At the HSE level, BaCu2TiS4 (I222) (at 3 GPa) shows a calculated lowest direct band-gap energy E_dir of 1.445 eV.

At the LDA level, the Au-In-Sn compound AuInSn (R3m, no. 160) shows a D(E) averaged from about 0.2 eV below to about 0.2 eV above EF of 0.446 states/eV per atom.

At the SevenNet-l3i5 (machine-learned potential) level, Al₂IrMn₂PtRh₂ (P-4m2, no. 115) (P-4m2 site ordering, fraction of unlike pairs = 67%) shows an average volume per atom of 14.2 A^3/atom.

According to GGA-PBEsol, KNbO3 (Pm-3m) (+2% uniaxial strain along [001]) has a lowest photon energy hν with α ≥ 10 μm⁻¹ of 2.357 eV, a power reflection coefficient at 589 nm of 25.07 %, a RI at 589 nm of 3.005, a k (589 nm) of 0.049, a RI at 193 nm of 1.704 and a k (193 nm) of 0.529. In the lab, unstrained KNbO3 (Amm2) shows a refractive index of 2.2 (single crystal, at 633 nm).

At the PET-OMat-S (machine-learned potential) level, the Pd-Cu-Au-Zn compound Pd₂CuAuZn (Cmcm, no. 63) (remark: without LO-TO splitting) shows an ω_max(Γ) of 218 cm^-1.

At the GGA-PBEsol level, ordered W₁.₅Mo₀.₅CuCo₅ (P4/mmm, no. 123) (at 5 GPa) shows an average volume per atom of 11.2 A^3/atom.

According to PET-OMAD-S (machine-learned potential), Bi₂GeS₂Te₂ (Imm2, no. 44) (remark: without LO-TO splitting) has an ω_max(Γ) of 295 cm^-1.

According to r²SCAN, cobalt gallium germanide (Co₄Ga₃Ge) (R-3m, no. 166) has an average volume per atom of 11.7 A^3/atom.

At the DD-r2SCANH level, ordered Rb₀.₅K₀.₅CO (Cmcm, no. 63) (+1.5% [010] uniaxial strain) shows a calculated bandgap energy of 5.14 eV.

At the HSE level, fcc Ir (Fm-3m) (+1.5% biaxial strain in the (110) plane) shows a calculated bandgap energy of 0.00 eV. In experiments on unstrained Ir (Fm-3m), the band gap is 0 eV (a metal, no gap).

According to r²SCAN, Sr2Fe2OSe2F2 (I4/mmm) (spins ferromagnetic) has a formation energy per atom of -2.33 eV atom⁻¹.

At the RPA@r2SCAN level, palladium selenide (Pd₃Se₂) (R32, no. 155) shows a formation energy per atom of -0.27 eV atom⁻¹.

According to HSE, copper zinc hafnium sulfide (Cu₂ZnHfS₄) (Pmn2₁, no. 31) has a conduction-band effective mass of 1.05 m0.

According to LDA, Nb2GeSTe (P3m1) has a D(E) averaged from about 0.2 eV below to about 0.2 eV above EF of 0.471 states/eV per atom.

At the GGA-PBEsol level, BGa₃In₄N₈ (P3m1, no. 156) shows a calculated bandgap energy of 0.20 eV.

According to r²SCAN, niobium tantalum vanadium carbide (NbTa₂VC₃) (R3m, no. 160) has an average volume per atom of 11.8 A^3/atom.

At the PET-OMat-S (machine-learned potential) level, scandium copper antimonide (ScCu₄Sb₂) (P4₂/mnm, no. 136) (remark: without LO-TO splitting) shows an ω_max(Γ) of 208 cm^-1.

At the BEEF-vdW level, potassium yttrium cobalt chloride (KYCoCl₆) (P312, no. 149) shows a net spin moment of 0.33 μ_B/atom.

At the HSE level, Mg2SnSiAs4 (I-4) (+2% biaxial strain in the (100) plane, other dimensions held) shows a lowest photon energy hν with α ≥ 10 μm⁻¹ of 2.480 eV, a power reflection coefficient at 589 nm of 30.14 %, a RI at 589 nm of 3.425, a k (589 nm) of 0.169, a RI at 193 nm of 1.732 and a k (193 nm) of 2.357.

According to GGA-PBEsol, PtMoO4 (Pnc2) has a calculated bandgap energy of 0.00 eV.

According to GGA-PBEsol, AuIn (Pnma) has an average volume per atom of 20.7 A^3/atom.

At the PET-MAD-S 1.6 (machine-learned potential) level, scandium bismuth telluride (Sc₅Bi₄Te) (Immm, no. 71) shows an average volume per atom of 27.0 A^3/atom.

According to LDA, Rb2LiMnH6 (P-3m1) has a formation energy per atom of -0.30 eV atom⁻¹.

According to HSE, Al2Se3S2 (Cm) has a formation energy per atom of -0.70 eV atom⁻¹.